Y3IrPdAgIn3 (P3), Mg substituting for In, 1 in 9; HSE; density of states within about 0.4 eV of the Fermi level 0.429 states/eV per atom
SrIrZnSn (R3m); HSE; density of states within about 0.4 eV of the Fermi level 0.337 states/eV per atom
Sr9In3O2 (P-3), gallium on the indium site (Ga_In) (site 1 of 2), 1 in every 9 substituted; HSE; density of states within about 0.4 eV of the Fermi level 0.701 states/eV per atom
tetragonal iron hemiboride (I4/mcm); r²SCAN; density of states within about 0.4 eV of the Fermi level 0.462 states/eV per atom; spin polarisation near the Fermi level -44.37 %; largest spin moment on one atom 2.496 μB [measured: ordered moment 1.9 μB (tetragonal CuAl2-type, for Fe)]
La2Au4GaSi3 (P-4m2), lead on the silicon site (Pb_Si) (4-fold site), 1 in every 12 substituted; MS-PBEl; density of states within about 0.4 eV of the Fermi level 0.351 states/eV per atom
Au6Zn8Sn (R-3); r²SCAN; density of states within about 0.4 eV of the Fermi level 0.250 states/eV per atom
WMo5Ir4Pt2 (Pmm2), neutral molybdenum vacancy (V_Mo) (site 3 of 5), 48-atom host supercell; HSE; density of states within about 0.4 eV of the Fermi level 0.542 states/eV per atom
Ta12RhAuSb2 (Pmm2); HSE; density of states within about 0.4 eV of the Fermi level 0.577 states/eV per atom; energy of mixing from Ta6RhSb and Ta6AuSb in the P-4m2 structure -4.987 meV/atom
Ta2Ru3 (I4/mmm), neutral tantalum vacancy (V_Ta), 25-atom host supercell; OFR2 (remark: doubtful: the average over energy may be far from the value at the Fermi level itself, and can even change the other way); density of states within about 0.4 eV of the Fermi level 0.701 states/eV per atom
MgAu2Ga (P63/mmc); GGA-PBEsol; density of states within about 0.4 eV of the Fermi level 0.215 states/eV per atom
Ta3WS6Se2 (Imm2); HSE06+D3(BJ); density of states within about 0.4 eV of the Fermi level 0.392 states/eV per atom
VPt14Zn (P4/mmm), Au substituting for Pt (site 1 of 5), 1 in 28; HSE; density of states within about 0.4 eV of the Fermi level 0.699 states/eV per atom
half-Heusler MgPtSn, neutral platinum vacancy (V_Pt), 24-atom host supercell; LAK; density of states within about 0.4 eV of the Fermi level 0.417 states/eV per atom
Na4TcO5 (I4), neutral oxygen vacancy (V_O) (5-fold site), 30-atom host supercell; AM05; density of states within about 0.4 eV of the Fermi level 0.550 states/eV per atom
WCr2 (Fd-3m), neutral antisite chromium on the tungsten sublattice (Cr_W), 24-atom host supercell; r²SCAN; density of states within about 0.4 eV of the Fermi level 1.098 states/eV per atom; spin polarisation near the Fermi level 2.09 %; net spin moment of the cell 4.432 μB; largest spin moment on one atom 2.887 μB
La2Au3Ag (Fmmm); HSE03; density of states within about 0.4 eV of the Fermi level 0.654 states/eV per atom
HfNi2ZnAl4 (I4/mmm), Ti substituting for Hf, 1 in 4; HSE; density of states within about 0.4 eV of the Fermi level 0.302 states/eV per atom
Hf3ZrCo2 (Pmc21), Ni substituting for Co (next to 5 Hf and 2 Zr), 1 in 8; HSE; density of states within about 0.4 eV of the Fermi level 0.516 states/eV per atom
T′-lanthanum copper oxide (I4/mmm), scandium on the copper site (Sc_Cu), 1 in every 5 substituted; r2SCAN+D3(BJ)-ATM; density of states within about 0.4 eV of the Fermi level 0.090 states/eV per atom
BaNbAs (P4/nmm), neutral oxygen interstitial (O_i), 24-atom host supercell; DFT-LDA; density of states within about 0.4 eV of the Fermi level 0.471 states/eV per atom
ZrVTe4, neutral Zr vacancy in a sheet, 36-atom cell; HSE; density of states within about 0.4 eV of the Fermi level 0.238 states/eV per atom; spin polarisation near the Fermi level 30.33 %; net spin moment of the cell 8.447 μB; largest spin moment on one atom 1.947 μB
distrontium copper trioxide (Immm), gadolinium on the strontium site (Gd_Sr), 1 in every 10 substituted; r²SCAN; density of states within about 0.4 eV of the Fermi level 0.126 states/eV per atom; spin polarisation near the Fermi level -16.30 %; net spin moment of the cell 7 μB; largest spin moment on one atom 6.761 μB
ZrTa2AlC2 (P63/mmc), neutral C vacancy, 48-atom cell; HSE (remark: doubtful: the average over energy may be far from the value at the Fermi level itself, and can even change the other way); density of states within about 0.4 eV of the Fermi level 0.227 states/eV per atom
Ge2SbS3 (P21/m); r2SCAN+SOC; density of states within about 0.4 eV of the Fermi level 0.186 states/eV per atom